Calculated properties

PtCoO₂ delafossite by DFT (PBEsol) -> volume 10.1 Å³ per atom
SnSi₇Ge₇C (space group R3m, No. 160) by DFT-LDA -> volume 19.9 Å³ per atom
InAlPSb (space group P3m1, No. 156) by DFT (PBE) -> volume 28.0 Å³ per atom
Zn₃CdSe₂STe (space group Pmm2, No. 25) by DFT (PBE) -> volume 25.6 Å³ per atom
GdZnSi (space group P6̄m2, No. 187) by PET-OMat-S (machine-learned potential) -> volume 20.3 Å³ per atom
cadmium carbonate (space group Pnma, No. 62) by MACE-MPA-0 (machine-learned potential) -> volume 12.4 Å³ per atom; vs observed: CdCO3 (R-3c): volume 11.39 Å³/atom (diffraction)
ThCo₂Sn₂ (space group P4/nmm, No. 129) by SevenNet-l3i5 (machine-learned potential) -> volume 19.8 Å³ per atom
niobium diarsenide (space group C2/m, No. 12) by DFT (PBEsol) -> volume 17.7 Å³ per atom; vs observed: volume 18.01 Å³/atom (295 K, diffraction)
cubic perovskite barium zirconate by MACE-MPA-0+D3(BJ) (machine-learned potential) -> volume 15.2 Å³ per atom; vs observed: volume 14.73 Å³/atom (diffraction)
W₂Se₃S (space group Cm, No. 8) by PET-OMat-S+D3(BJ) (machine-learned potential) -> volume 19.4 Å³ per atom
LaYSc₂O₆ (space group Cm, No. 8) by SevenNet-l3i5 (machine-learned potential) -> volume 13.6 Å³ per atom
CoAg (space group P6₃/mmc, No. 194) by DFT (PBEsol) -> volume 13.7 Å³ per atom
trigonal barium disilicide (space group P3̄m1, No. 164) by r2SCAN meta-GGA -> volume 25.6 Å³ per atom; vs observed: volume 25.20 Å³/atom (diffraction)
cubic indium nitride by PET-OMAD-S+D3(BJ) (machine-learned potential) -> volume 15.2 Å³ per atom; vs observed: InN (P63mc): volume 15.39 Å³/atom (diffraction)
WCrSi₄ (space group C2/m, No. 12) by r²SCAN+rVV10 -> volume 12.5 Å³ per atom
Ir₂Co₃ (space group C2/m, No. 12) by DFT (PBEsol) -> volume 12.2 Å³ per atom
Ti₄AlSi₄Ge₃ (space group C2, No. 5) by DFT (PBE) -> volume 15.2 Å³ per atom
InAlBi₂ (space group R3̄m, No. 166) by PET-OMat-S (machine-learned potential) -> volume 29.0 Å³ per atom
HfZrAl₆ (space group I4mm, No. 107) by PET-OMat-S (machine-learned potential) -> volume 17.3 Å³ per atom
sodium hydride (space group Fm3̄m, No. 225) by DFT (PBEsol) -> volume 13.6 Å³ per atom; vs observed: volume 14.53 Å³/atom (diffraction)
TiMg (space group Pm3̄m, No. 221) by r2SCAN meta-GGA -> volume 18.8 Å³ per atom
Fe₂CoPd (space group Pmma, No. 51) by EAM (force field) (remark: doubtful: it relaxed to a cell whose proportions differ from the given one's by over 8%) -> volume 12.2 Å³ per atom
Sc₂PtLi (space group Fm3̄m, No. 225) by MACE-MPA-0 (machine-learned potential) -> volume 18.2 Å³ per atom
PtPdSi2 (space group Pmc21) by PET-OMAD-S (machine-learned potential) -> volume 14.7 Å³ per atom